Computed values

formula & space group & case & functional & computed smallest valence-to-conduction band gap at the same k-point [eV] & measured \\
\hline
wurtzite aluminum nitride & No. 186 & - & HSE06@PBE & 5.538 & band gap 5.9 eV \\
ordered Sc$_{0.25}$Al$_{0.25}$Ga$_{0.5}$N & No. 6 & +1.8% [001]/[100] shear strain & GW (G0W0 from PBE) & 3.928 & - \\
BN (boron nitride) & No. 42 & - & GW (G0W0 from PBE) & 6.228 & BN (hexagonal (layered), P63/mmc): smallest direct gap 6.42 eV (film, 300 K, photocurrent excitation spectroscopy) \\
Mg3CdZn2O6 & Cm & -2% biaxial strain in the (001) plane & PBE0@PBE & 3.651 & - \\
In$_3$PAs$_2$ & No. 119 & - & r2SCAN meta-GGA & 0.416 & In3PAs2 (alloy, F-43m): band gap 0.7 eV (0 K, transmission edge and photoluminescence) \\
LiAlSn$_2$O$_6$ & No. 146 & (0001) in-plane biaxial strain of +2.4% & HSE06@PBE & 3.922 & - \\
Sb2Te3 & - & sheet, -0.8% uniaxial strain along a shortest lattice vector & HSE06@PBE & 1.170 & - \\
ordered W$_{0.75}$Mo$_{0.25}$SSe & No. 6 & -0.75% strain applied along the [010] axis & HSE06@PBE & 1.640 & - \\
BaLa$_2$ZrO$_6$ & No. 14 & -3% strain applied along the [010] axis & DFT (PBE) & 2.523 & - \\
InBN$_2$ & No. 160 & - & GW (G0W0 from PBE) & 1.628 & - \\
Rb$_2$PdC$_2$ & No. 164 & - & DFT (PBEsol) & 1.491 & smallest direct gap 2.77 eV (powder, diffuse reflectance) \\
antifluorite Li2Te & Fm-3m & - & GW (G0W0 from PBE) & 4.699 & - \\